DFT results

TaNb2VO10 (tantalum niobium vanadium oxide) (Amm2); GGA-PBE; calculated smallest direct gap: 1.972 eV
CdSnO2 (cadmium tin oxide) (P4/nmm); rev-vdW-DF2; calculated smallest direct gap: 1.315 eV
ZrSiC2 (P3m1); PBE0@PBE; calculated smallest direct gap: 2.603 eV
TiSi2O6 (C2); HSE06+D3(BJ)-ATM; calculated smallest direct gap: 6.147 eV
ordered SnS0.25Se0.75 (Pm); HSEsol; calculated smallest direct gap: 1.193 eV; vs experimental value: SnS0.25Se0.75 (alloy, Pnma): band gap 0.99 eV (77 K)
hexagonal BN, at 6 GPa; GW (G₀W₀@LDA); calculated smallest direct gap: 4.303 eV; vs experimental value: BN (hexagonal (h-BN), P63/mmc): smallest direct gap 6.45 eV (film, doped, 300 K, photocurrent excitation spectroscopy)
high quartz (SiO2), -3% biaxial strain in the (0001) plane; WC; calculated smallest direct gap: 5.707 eV; vs experimental value: unstrained SiO2 (P42/mnm): optical gap 8.75 eV (single crystal, 290 K, optical absorption threshold)
Al8C4S3O (R3m), +0.5% biaxial strain in the (0001) plane; PW91; calculated smallest direct gap: 0.370 eV
MgPbZr2S6 (magnesium lead zirconium sulfide) (Pmm2), +1% biaxial strain in the (100) plane; GLLB-SC (remark: doubtful: the cells may differ in a second way, such as a distortion that only some of them made, so their differences needn't come from the stated change); calculated smallest direct gap: 2.950 eV
CdI2-type HfSe2, +0.8% uniaxial strain along [11-20]; HSE06@PBE; calculated smallest direct gap: 2.261 eV; vs experimental value: unstrained HfSe2 (1T, P-3m1): smallest direct gap 2.02 eV (reflectivity)
rock-salt KF, at 4 GPa; B3LYP; calculated smallest direct gap: 9.023 eV; vs experimental value: KF (Fm-3m) at ambient pressure: band gap 10.8 eV
PbZrO3 (Amm2); GLLB-SC; calculated smallest direct gap: 5.009 eV